ilmenite-type ZnTiO3 [R-3], Al on Ti's site, in the growth that favours it most / r²SCAN with HSE06 band edges (remark: further charges may be stable) / defect formation energy with EF halfway between the VBM and CBM: 0.81 eV
junction between Al₀.₃₇₅Ga₀.₆₂₅P₀.₄₃₇₅Sb₀.₅₆₂₅ and In₀.₈₁₂₅Al₀.₀₆₂₅Ga₀.₁₂₅As₀.₃₇₅P₀.₆₂₅ (substrate: InP(001)) / HSE06 + SOC (remark: the electron barrier from the first layer into the second and hole barrier from the first layer into the second missed their lab checks) / Ec(In₀.₈₁₂₅Al₀.₀₆₂₅Ga₀.₁₂₅As₀.₃₇₅P₀.₆₂₅) - Ec(Al₀.₃₇₅Ga₀.₆₂₅P₀.₄₃₇₅Sb₀.₅₆₂₅): -0.705 eV
AuSn₂Zr [P4/nmm, no. 129] / r²SCAN / magnitude of the Au quadrupole coupling constant: 30.0 MHz / highest Au NQR frequency: 15.0 MHz
stannite CdCu₂S₄Sn [I4̄2m, no. 121] / GW (G₀W₀@HSE06) / calculated minimum direct band gap: 1.33 eV / calculated energy gap including spin-orbit interaction: 1.31 eV / calculated Eg^dir (with SOC): 1.31 eV [experiment: band gap 1.38 eV, band gap 1.39 eV (tetragonal)]
CrV2Te6 [C2/m] / r²SCAN + SOC / μ_orb of Cr (spins ∥ [0.55 0 1]): 0.016 μB / μ_orb of V (spins ∥ [0.55 0 1]): -0.022 μB / Cr orbital moment for magnetization along the b axis: 0.025 μB / V orbital moment for magnetization along the b axis: -0.007 μB
Fe₂Rh₅Sn [Pbam, no. 55] / r²SCAN + SOC / E_MCA: 0.19 meV per magnetic atom / anisotropy field: 1.4 T
AuKTe₃Th [Cmcm, no. 63] / r²SCAN+rVV10 / magnitude of the Au quadrupole coupling constant: 59.7 MHz / highest Au NQR frequency: 30.3 MHz
perovskite CaO₃Os, 189Os Mössbauer parameters / r²SCAN / Os quadrupole interaction eQV_zz: -7.67 mm/s / principal component of the electric field gradient at the osmium site: -10.8 ×10²¹ V/m² / (Vxx − Vyy)/Vzz at the Os site: 0.62